DFT results

Swarts reagent (P2$_{1}$2$_{1}$2$_{1}$) by r2SCAN -> V$_{zz}$(Sb) -38.0 ×10²¹ V/m², (V$_{xx}$ − V$_{yy}$)/V$_{zz}$ at the Sb site 0.14, modulus of the antimony nuclear quadrupole coupling e²Qq/h 499 MHz, highest Sb NQR frequency 149 MHz; vs expt.: SbF3 (Ama2): field gradient asymmetry = 0.052 (for Sb, at 298 K, by nuclear quadrupole resonance), quadrupole coupling = 527.1 MHz (for Sb, for ¹²¹Sb, at 298 K, by nuclear quadrupole resonance)
C$_{4}$H$_{10}$I$_{3}$NZr (P$\bar{1}$) by r²SCAN+rVV10 -> V$_{zz}$(N) 5.72 ×10²¹ V/m², (V$_{xx}$ − V$_{yy}$)/V$_{zz}$ at the N site 0.52, modulus of the nitrogen nuclear quadrupole coupling e²Qq/h 2.83 MHz, highest N NQR frequency 2.49 MHz, V$_{zz}$(Zr) -10.5 ×10²¹ V/m², (V$_{xx}$ − V$_{yy}$)/V$_{zz}$ at the Zr site 0.69
Ca2LuSe3 (P-3m1) by r2SCAN -> V$_{zz}$(Ca) -0.16 ×10²¹ V/m², (V$_{xx}$ − V$_{yy}$)/V$_{zz}$ at the Ca site 0.00, modulus of the calcium nuclear quadrupole coupling e²Qq/h 0.159 MHz, highest Ca NQR frequency 0.034 MHz, V$_{zz}$(Lu) 0.07 ×10²¹ V/m², (V$_{xx}$ − V$_{yy}$)/V$_{zz}$ at the Lu site 0.00
C$_{8}$H$_{6}$FNO (P2$_{1}$) by r²SCAN+rVV10 -> V$_{zz}$(O) -14.1 ×10²¹ V/m², (V$_{xx}$ − V$_{yy}$)/V$_{zz}$ at the O site 0.41, modulus of the oxygen nuclear quadrupole coupling e²Qq/h 8.71 MHz, highest O NQR frequency 2.53 MHz, V$_{zz}$(N) -6.11 ×10²¹ V/m², (V$_{xx}$ − V$_{yy}$)/V$_{zz}$ at the N site 0.33
C$_{5}$H$_{5}$Br$_{2}$N$_{3}$ (Pbcn) by r²SCAN+rVV10 -> V$_{zz}$(Br) 74.6 ×10²¹ V/m², (V$_{xx}$ − V$_{yy}$)/V$_{zz}$ at the Br site 0.06, modulus of the bromine nuclear quadrupole coupling e²Qq/h 557 MHz, highest Br NQR frequency 279 MHz
Rh$_{2}$Zr (C2/m) by r2SCAN -> V$_{zz}$(Zr) 2.24 ×10²¹ V/m², (V$_{xx}$ − V$_{yy}$)/V$_{zz}$ at the Zr site 0.28, modulus of the zirconium nuclear quadrupole coupling e²Qq/h 9.51 MHz, highest Zr NQR frequency 2.81 MHz
NbFr$_{3}$TeS$_{3}$ (R3m) by r²SCAN+rVV10 -> V$_{zz}$(Fr) -20.6 ×10²¹ V/m², (V$_{xx}$ − V$_{yy}$)/V$_{zz}$ at the Fr site 0.09, V$_{zz}$(Nb) 2.70 ×10²¹ V/m², (V$_{xx}$ − V$_{yy}$)/V$_{zz}$ at the Nb site 0.00, modulus of the niobium nuclear quadrupole coupling e²Qq/h 20.9 MHz, highest Nb NQR frequency 3.48 MHz
NbBaO$_{2}$N (P4/mmm) by r2SCAN -> V$_{zz}$(Ba) 7.50 ×10²¹ V/m², (V$_{xx}$ − V$_{yy}$)/V$_{zz}$ at the Ba site 0.00, modulus of the barium nuclear quadrupole coupling e²Qq/h 42.8 MHz, highest Ba NQR frequency 21.4 MHz, V$_{zz}$(Nb) -19.2 ×10²¹ V/m², (V$_{xx}$ − V$_{yy}$)/V$_{zz}$ at the Nb site 0.00
Ga$_{5}$FeTi (P4/mmm) by r2SCAN -> V$_{zz}$(Ti) -1.63 ×10²¹ V/m², (V$_{xx}$ − V$_{yy}$)/V$_{zz}$ at the Ti site 0.00, modulus of the titanium nuclear quadrupole coupling e²Qq/h 9.71 MHz, highest Ti NQR frequency 2.08 MHz, V$_{zz}$(Fe) 3.17 ×10²¹ V/m², (V$_{xx}$ − V$_{yy}$)/V$_{zz}$ at the Fe site 0.00
Ca2Cu3AgGa4 (P-4m2) by r2SCAN -> V$_{zz}$(Ca) 1.10 ×10²¹ V/m², (V$_{xx}$ − V$_{yy}$)/V$_{zz}$ at the Ca site 0.07, modulus of the calcium nuclear quadrupole coupling e²Qq/h 1.09 MHz, highest Ca NQR frequency 0.233 MHz
C$_{8}$H$_{4}$CuN$_{2}$O$_{4}$ (Pnma) by r²SCAN+rVV10 -> V$_{zz}$(Cu) -8.75 ×10²¹ V/m², (V$_{xx}$ − V$_{yy}$)/V$_{zz}$ at the Cu site 0.30, modulus of the copper nuclear quadrupole coupling e²Qq/h 46.6 MHz, highest Cu NQR frequency 23.6 MHz, V$_{zz}$(N) -6.71 ×10²¹ V/m², (V$_{xx}$ − V$_{yy}$)/V$_{zz}$ at the N site 0.40
C$_{3}$H$_{9}$HgI$_{3}$S (P2$_{1}$/c) by r²SCAN+rVV10 -> V$_{zz}$(S) -18.1 ×10²¹ V/m², (V$_{xx}$ − V$_{yy}$)/V$_{zz}$ at the S site 0.00, modulus of the sulfur nuclear quadrupole coupling e²Qq/h 30.4 MHz, highest S NQR frequency 15.2 MHz
TlInSnBr6 (P312) by r²SCAN+rVV10 -> V$_{zz}$(Tl) -0.55 ×10²¹ V/m², (V$_{xx}$ − V$_{yy}$)/V$_{zz}$ at the Tl site 0.00, V$_{zz}$(In) -0.48 ×10²¹ V/m², (V$_{xx}$ − V$_{yy}$)/V$_{zz}$ at the In site 0.00, modulus of the indium nuclear quadrupole coupling e²Qq/h 9.05 MHz, highest In NQR frequency 1.51 MHz
Ga$_{3}$Cu$_{2}$Hf$_{2}$ (Cmcm) by r2SCAN -> V$_{zz}$(Cu) -1.49 ×10²¹ V/m², (V$_{xx}$ − V$_{yy}$)/V$_{zz}$ at the Cu site 0.34, modulus of the copper nuclear quadrupole coupling e²Qq/h 7.95 MHz, highest Cu NQR frequency 4.05 MHz
YPt3Ga3 (R-3) by r2SCAN -> V$_{zz}$(Y) 2.28 ×10²¹ V/m², (V$_{xx}$ − V$_{yy}$)/V$_{zz}$ at the Y site 0.00, V$_{zz}$(Ga) 7.61 ×10²¹ V/m², (V$_{xx}$ − V$_{yy}$)/V$_{zz}$ at the Ga site 0.29, modulus of the gallium nuclear quadrupole coupling e²Qq/h 31.5 MHz, highest Ga NQR frequency 16.0 MHz
Tl2NpBr2Cl4 (C2/m) by r²SCAN+U -> V$_{zz}$(Tl) -3.68 ×10²¹ V/m², (V$_{xx}$ − V$_{yy}$)/V$_{zz}$ at the Tl site 0.84, V$_{zz}$(Br) 7.12 ×10²¹ V/m², (V$_{xx}$ − V$_{yy}$)/V$_{zz}$ at the Br site 0.08, modulus of the bromine nuclear quadrupole coupling e²Qq/h 53.2 MHz, highest Br NQR frequency 26.6 MHz
SrMgAu5 (I-4m2) by r2SCAN -> V$_{zz}$(Sr) 0.12 ×10²¹ V/m², (V$_{xx}$ − V$_{yy}$)/V$_{zz}$ at the Sr site 0.00, modulus of the strontium nuclear quadrupole coupling e²Qq/h 0.860 MHz, highest Sr NQR frequency 0.143 MHz, V$_{zz}$(Mg) -1.25 ×10²¹ V/m², (V$_{xx}$ − V$_{yy}$)/V$_{zz}$ at the Mg site 0.00
La$_{3}$Sb (Pm$\bar{3}$m) by r²SCAN+rVV10 -> V$_{zz}$(La) 10.6 ×10²¹ V/m², (V$_{xx}$ − V$_{yy}$)/V$_{zz}$ at the La site 0.00, modulus of the lanthanum nuclear quadrupole coupling e²Qq/h 53.0 MHz, highest La NQR frequency 11.4 MHz, V$_{zz}$(Sb) 0.00 ×10²¹ V/m²
Ta$_{3}$NpCs$_{2}$O$_{12}$ (R$\bar{3}$m) by r2SCAN -> V$_{zz}$(Cs) 0.137 ×10²¹ V/m², (V$_{xx}$ − V$_{yy}$)/V$_{zz}$ at the Cs site 0.00, modulus of the cesium nuclear quadrupole coupling e²Qq/h 0.011 MHz, highest Cs NQR frequency 0.002 MHz, V$_{zz}$(Np) 2.56 ×10²¹ V/m², (V$_{xx}$ − V$_{yy}$)/V$_{zz}$ at the Np site 0.00
Zn$_{2}$YGe (P4/mmm) by r2SCAN -> V$_{zz}$(Y) 2.08 ×10²¹ V/m², (V$_{xx}$ − V$_{yy}$)/V$_{zz}$ at the Y site 0.00, V$_{zz}$(Zn) -2.36 ×10²¹ V/m², (V$_{xx}$ − V$_{yy}$)/V$_{zz}$ at the Zn site 0.98, modulus of the zinc nuclear quadrupole coupling e²Qq/h 6.98 MHz, highest Zn NQR frequency 1.85 MHz
PrPd2Ge (Pnma) by r2SCAN -> V$_{zz}$(Pd) -6.98 ×10²¹ V/m², (V$_{xx}$ − V$_{yy}$)/V$_{zz}$ at the Pd site 0.74, modulus of the palladium nuclear quadrupole coupling e²Qq/h 111 MHz, highest Pd NQR frequency 30.8 MHz, V$_{zz}$(Ge) 5.06 ×10²¹ V/m², (V$_{xx}$ − V$_{yy}$)/V$_{zz}$ at the Ge site 0.94
MgSc$_{4}$Y (P4/mmm) by r2SCAN -> V$_{zz}$(Y) -2.92 ×10²¹ V/m², (V$_{xx}$ − V$_{yy}$)/V$_{zz}$ at the Y site 0.00, V$_{zz}$(Mg) -0.49 ×10²¹ V/m², (V$_{xx}$ − V$_{yy}$)/V$_{zz}$ at the Mg site 0.00, modulus of the magnesium nuclear quadrupole coupling e²Qq/h 2.38 MHz, highest Mg NQR frequency 0.714 MHz
In$_{6}$YLa (P4/mmm) by r2SCAN -> V$_{zz}$(La) 2.19 ×10²¹ V/m², (V$_{xx}$ − V$_{yy}$)/V$_{zz}$ at the La site 0.00, modulus of the lanthanum nuclear quadrupole coupling e²Qq/h 10.9 MHz, highest La NQR frequency 2.34 MHz, V$_{zz}$(Y) -1.49 ×10²¹ V/m², (V$_{xx}$ − V$_{yy}$)/V$_{zz}$ at the Y site 0.00
VNi$_{3}$Te$_{2}$S$_{2}$ (Cmm2) by r2SCAN -> V$_{zz}$(S) -5.84 ×10²¹ V/m², (V$_{xx}$ − V$_{yy}$)/V$_{zz}$ at the S site 0.03, modulus of the sulfur nuclear quadrupole coupling e²Qq/h 9.81 MHz, highest S NQR frequency 4.90 MHz